formula	symmetry	system	measured	functional	remark	result
MoSi3C4	P3m1, No. 156	nitrogen replacing carbon (N_{C}) (site 4 of 4), 1 out of 16	-	DFT (PBEsol)	-	lattice parameter a 3.070 Å; c 10.63 Å; ⟨dNN⟩ (dopant site, 4-fold coordination) 1.933 Å; change in average atomic volume -0.633 %
GeSb2SeTe3	-	chlorine replacing tellurium (Cl_{Te}) (next to 3 Ge and 3 Sb) in a sheet, 1 out of 12	-	DFT (PBEsol)	-	lattice parameter a 4.133 Å; separation of the outermost nuclei along the surface normal 10.65 Å; ⟨dNN⟩ (dopant site, 6-fold coordination) 3.089 Å; change in the in-plane area per atom -0.312 %
Al5In3N8	Pm, No. 6	-	-	r2SCAN meta-GGA	-	lattice parameter a 5.684 Å; lattice parameter b 3.253 Å; c 10.57 Å
Os2CsO6	I4_1/amd, No. 141	strontium replacing cesium (Sr_{Cs}), 1 out of 4	-	DFT (PBE)	-	lattice parameter a 7.226 Å; c 10.21 Å; ⟨dNN⟩ (dopant site, 6-fold coordination) 2.937 Å; change in average atomic volume -1.837 %
Ti3La4O12	R-3, No. 148	hafnium replacing lanthanum (Hf_{La}) (6-fold site), 1 out of 8	-	DFT (PBE)	-	lattice parameter a 5.562 Å; c 26.34 Å; ⟨dNN⟩ (dopant site, 6-fold coordination) 2.138 Å; change in average atomic volume -1.387 %
Hf3Zr3C2N2	P1	S substituting for N (next to 4 Hf and 2 Zr), 1 in 6	-	DFT-LDA	-	lattice parameter a 3.272 Å; lattice parameter b 5.668 Å; c 8.012 Å; ⟨dNN⟩ (dopant site, 6-fold coordination) 2.422 Å; change in average atomic volume 2.583 %
PtSSe	-	2D form	-	DFT (PBEsol)	-	lattice parameter a 3.614 Å; mean nearest-neighbour distance 2.426 Å; separation of the outermost nuclei along the surface normal 2.520 Å; avg. distance from Se to its 3 NNs 2.473 Å
SiGe	P3m1	Ga substituting for Si (site 2 of 4), 1 in 16	-	DFT (PBE)	-	lattice parameter a 3.954 Å; c 13.00 Å; ⟨dNN⟩ (dopant site, 4-fold coordination) 2.436 Å; change in average atomic volume 0.568 %
Al2Ga3InN6	Pm, No. 6	-	-	r2SCAN meta-GGA	-	lattice parameter a 5.566 Å; lattice parameter b 3.207 Å; c 7.884 Å
Hg5Cd2Te7	R3m, No. 160	indium replacing mercury (In_{Hg}) (site 3 of 5), In doping level: 20%	-	DFT (PBEsol)	-	lattice parameter a 4.653 Å; ⟨dNN⟩ (dopant site, 4-fold coordination) 2.885 Å; change in average atomic volume 2.352 %
1T-TiS2	P-3m1	-	a = 3.407, c = 5.689 Å	r²SCAN+D3(BJ)	-	lattice parameter a 3.403 Å; c 5.697 Å
NbLaBa2O6	C2/m, No. 12	-	-	DFT (PBEsol)	-	lattice parameter a 10.45 Å; lattice parameter b 6.043 Å; c 6.135 Å; crystal density 6.313 g cm⁻³; mean nearest-neighbour distance 2.170 Å; conventional unit-cell parameter β 125.1 degrees
NbV	-	(100) film, about 8 Å thick	-	DFT (PBE)	doubtful	lattice parameter a 4.284 Å; lattice parameter b 4.633 Å; mean nearest-neighbour distance 2.576 Å; separation of the outermost nuclei along the surface normal 6.225 Å
Al3As2Sb	Cm, No. 8	beryllium replacing aluminum (Be_{Al}) (next to 3 As and 1 Sb), 1 out of 15	-	DFT (PBE)	-	lattice parameter a 7.177 Å; lattice parameter b 12.47 Å; c 4.085 Å; ⟨dNN⟩ (dopant site, 4-fold coordination) 2.357 Å; change in average atomic volume -2.049 %
Li5SbO5	C2/m, No. 12	-	a = 9.724, b = 3.984, c = 5.792 Å (powder neutron diffraction, on the paper's own axes)	DFT (PBEsol)	-	lattice parameter a 9.676 Å; lattice parameter b 4.029 Å; c 5.805 Å
Li4TiO4	Cmcm	-	-	DFT (PBE)	-	lattice parameter a 7.965 Å; lattice parameter b 7.448 Å; c 6.172 Å